First-principles data

formula  symmetry  system  method  remark  result  measured
ordered ScTe₀.₅Se₀.₅  R3̄m, no. 166  -  rev-vdW-DF2  -  density of states within about 0.2 eV of the Fermi level 0.588 states/eV per atom; mean Fermi velocity 3.142 10⁵ m/s  -
TiS  P-62m  -  DFT (r2SCAN)  -  density of states within about 0.2 eV of the Fermi level 0.586 states/eV per atom  -
BaMnGe  P4/nmm, no. 129  (100) in-plane biaxial strain of -3%, no out-of-plane cell relaxation  DFT (LDA)  -  density of states within about 0.2 eV of the Fermi level 1.263 states/eV per atom; spin polarisation near the Fermi level -36.21 %; largest spin moment on one atom 3.008 μB  unstrained BaMnGe (P4/nmm): ordered moment = 3.7 μB (powder, for Mn, neutron diffraction)
ordered Sn₀.₄Si₀.₆  Imm2, no. 44  -  LDA+SOC  -  density of states within about 0.2 eV of the Fermi level 0.074 states/eV per atom  -
Ta₂Pd  P4/nmm, no. 129  under 2 GPa  hybrid DFT (HSE06)  -  density of states within about 0.2 eV of the Fermi level 0.644 states/eV per atom  -
Ta₂V₃  Fmmm, no. 69  -  DFT (r2SCAN)  -  density of states within about 0.2 eV of the Fermi level 1.314 states/eV per atom  -
CoAgTe₄  P2/m, no. 10  under 1 GPa  TM  -  density of states within about 0.2 eV of the Fermi level 0.569 states/eV per atom  -
FeCo₅  P6̄2m, no. 189  -  DFT (r2SCAN)  -  density of states within about 0.2 eV of the Fermi level 1.032 states/eV per atom; spin polarisation near the Fermi level -76.09 %; largest spin moment on one atom 2.851 μB  -
TiIr  P4/mmm  -  DFT (PBEsol)  -  density of states within about 0.2 eV of the Fermi level 0.971 states/eV per atom; mean Fermi velocity 4.332 10⁵ m/s; shear modulus (Hill average) 90.22 GPa; Young's modulus (Hill average) 241.6 GPa; elastic constant C11 411.7 GPa; elastic constant C12 153.8 GPa  -
RuPdNi₂  P4/mmm, no. 123  using the MnPdNi₂ cell parameters  r²SCAN-L  doubtful: the cells may be in different spin or electronic states, so their differences needn't come from the stated change  density of states within about 0.2 eV of the Fermi level 1.365 states/eV per atom; mean Fermi velocity 2.492 10⁵ m/s  -
Pt₇Ni₂  P3̄1m, no. 162  under biaxial strain of +2.4% in the (112̄0) plane  DFT (PBEsol)  -  density of states within about 0.2 eV of the Fermi level 1.609 states/eV per atom; spin polarisation near the Fermi level -42.28 %; largest spin moment on one atom 0.900 μB; energy relative to the unstrained cell 19.40 meV/atom; mean in-plane stress, positive in tension 8.778 GPa  -
Pd₂PtAu  P4/mmm, no. 123  using the Pd₂CoAu cell parameters  DFT (r2SCAN)  -  density of states within about 0.2 eV of the Fermi level 1.394 states/eV per atom; mean Fermi velocity 2.905 10⁵ m/s  -
PtAu2Cu4  I4/mmm  -  rMS-RPBEl  -  density of states within about 0.2 eV of the Fermi level 0.333 states/eV per atom  -
Ti₃Pt₂Au  P4/mmm, no. 123  -  DFT (PBEsol)  -  density of states within about 0.2 eV of the Fermi level 1.207 states/eV per atom  -
CoCuAg8  Cmmm  on the lattice of CoCuPt8  HSEsol  doubtful  density of states within about 0.2 eV of the Fermi level 0.204 states/eV per atom  -
TaRh2Ga  I4/mmm  -  DFT (r2SCAN)  -  density of states within about 0.2 eV of the Fermi level 0.342 states/eV per atom; mean Fermi velocity 3.389 10⁵ m/s; Drude plasma energy (along c) 4.437 eV; resistivity times mean free path, ρλ (mean over directions) 29.35 10⁻¹⁶ Ω m²; resistivity times mean free path, ρλ (along c) 14.75 10⁻¹⁶ Ω m²  -
BaPt4Ga  F-43m  -  DFT (r2SCAN)  -  density of states within about 0.2 eV of the Fermi level 0.279 states/eV per atom  -
CaAg₅  F4̄3m, no. 216  -  DFT (r2SCAN)  -  density of states within about 0.2 eV of the Fermi level 0.404 states/eV per atom  -
Mo₂Si₃C₅  R3m, no. 160  -  OFR2  -  density of states within about 0.2 eV of the Fermi level 0.377 states/eV per atom  -
BaCuAs₂  Cmcm, no. 63  -  DFT (PBEsol)  -  density of states within about 0.2 eV of the Fermi level 0.326 states/eV per atom  -
WHfMoO₆  P312, no. 149  -  PBEsol+SOC  doubtful  density of states within about 0.2 eV of the Fermi level 0.648 states/eV per atom; largest spin moment on one atom 0.086 μB; largest orbital moment on one atom, in size 0.003 μB  -
Au₂GeSb  R3m, no. 160  -  DFT (PBEsol)  -  density of states within about 0.2 eV of the Fermi level 0.447 states/eV per atom; mean Fermi velocity 8.800 10⁵ m/s; shear modulus (Hill average) 11.42 GPa; Young's modulus (Hill average) 32.92 GPa; elastic constant C11 99.03 GPa; elastic constant C12 85.07 GPa  -
Fe₅Si  Cmmm, no. 65  -  DFT (r2SCAN)  -  density of states within about 0.2 eV of the Fermi level 0.547 states/eV per atom; spin polarisation near the Fermi level -35.41 %; largest spin moment on one atom 2.767 μB  -
Sr2PdGe  Amm2  on the lattice of Ba2PdGe  LDA+SOC  -  density of states within about 0.2 eV of the Fermi level 0.610 states/eV per atom; mean Fermi velocity 3.625 10⁵ m/s  -
TaNbTi2C2  P3m1  on the lattice of TaNbMo2C2  HSEsol  -  density of states within about 0.2 eV of the Fermi level 0.759 states/eV per atom  -
ordered Au₂Te₀.₅Se₂.₅  I4/m, no. 87  -  TM  -  density of states within about 0.2 eV of the Fermi level 0.422 states/eV per atom  -
Ge3Si2C  P3m1  +1.6% biaxial strain in the (11-20) plane  DFT (r2SCAN)  -  density of states within about 0.2 eV of the Fermi level 0.062 states/eV per atom; energy relative to the unstrained cell 6.162 meV/atom; mean in-plane stress, positive in tension 3.313 GPa  -
MgCdMo₂N₄  P3̄m1, no. 164  -  DFT (r2SCAN)  -  density of states within about 0.2 eV of the Fermi level 0.051 states/eV per atom  -
PbTe₂  I4/mcm, no. 140  -  N12  -  density of states within about 0.2 eV of the Fermi level 0.150 states/eV per atom  -
CuGaW₂O₆  R3, no. 146  -  MS-PBEl  -  density of states within about 0.2 eV of the Fermi level 0.515 states/eV per atom  -
K₅InO₂S  P4/mmm, no. 123  -  DFT (PBEsol)  -  density of states within about 0.2 eV of the Fermi level 0.284 states/eV per atom; shear modulus (Hill average) 13.16 GPa; Young's modulus (Hill average) 32.90 GPa; elastic constant C11 41.30 GPa; elastic constant C12 6.21 GPa; elastic constant C13 13.35 GPa  -
SrAg₂Ga  R3̄m, no. 166  +1.6% axial strain along [11̄00] at fixed cross-section  DFT (PBEsol)  -  density of states within about 0.2 eV of the Fermi level 0.493 states/eV per atom; mean Fermi velocity 6.823 10⁵ m/s; uniaxial stress, positive in tension 1.695 GPa  -